{"compound": "Sn2ZrTiO6", "space_group": "Pmm2", "method": "PBEsol", "remark": "doubtful", "directional harmonic mean hole mass ⟨1/mh*⟩⁻¹ [m₀]": 0.467}
{"compound": "calcite-type ZnCO₃", "method": "mBJ", "directional harmonic mean hole mass ⟨1/mh*⟩⁻¹ [m₀]": 2.071}
{"compound": "WZ InP", "system": "under biaxial strain of -1% in the (112̄0) plane", "experiment": "InP (P63mc): hole mass = 0.25 m_e (nanostructure, in the basal plane, magneto-photoluminescence up to 29 T)", "method": "mBJ", "directional harmonic mean hole mass ⟨1/mh*⟩⁻¹ [m₀]": 0.309}
{"compound": "RbNaBeF₄", "space_group": "P6₃", "method": "PBEsol", "remark": "doubtful", "directional harmonic mean hole mass ⟨1/mh*⟩⁻¹ [m₀]": 6.628}
{"compound": "ordered BeTe₀.₅S₀.₅", "space_group": "P4̄m2", "method": "PBEsol", "directional harmonic mean hole mass ⟨1/mh*⟩⁻¹ [m₀]": 0.326}
{"compound": "GeHfO₃", "space_group": "Pm3̄m", "system": "pressurized to 3 GPa", "method": "WC", "remark": "doubtful", "directional harmonic mean hole mass ⟨1/mh*⟩⁻¹ [m₀]": 1.631}
{"compound": "CuAu-ordered GaP₀.₅As₀.₅", "method": "PBEsol", "directional harmonic mean hole mass ⟨1/mh*⟩⁻¹ [m₀]": 0.143}
{"compound": "CaAl₂HfO₆", "space_group": "Imm2", "method": "LDA", "directional harmonic mean hole mass ⟨1/mh*⟩⁻¹ [m₀]": 1.138}
{"compound": "w-AlN", "system": "under biaxial strain of -1% in the (101̄0) plane", "method": "PBEsol", "directional harmonic mean hole mass ⟨1/mh*⟩⁻¹ [m₀]": 0.639}
{"compound": "SnZnO2", "space_group": "P21/m", "method": "PBEsol+D3(BJ)", "remark": "doubtful", "directional harmonic mean hole mass ⟨1/mh*⟩⁻¹ [m₀]": 0.631}
{"compound": "NaBiSe₂", "space_group": "Fd3̄m", "method": "PBE+D3", "remark": "doubtful", "directional harmonic mean hole mass ⟨1/mh*⟩⁻¹ [m₀]": 1.017}
{"compound": "ordered Mg₀.₃₇₅Zn₀.₆₂₅O", "space_group": "P3m1", "system": "under biaxial strain of -1% in the (112̄0) plane", "method": "PBE+D3(BJ)", "directional harmonic mean hole mass ⟨1/mh*⟩⁻¹ [m₀]": 0.871}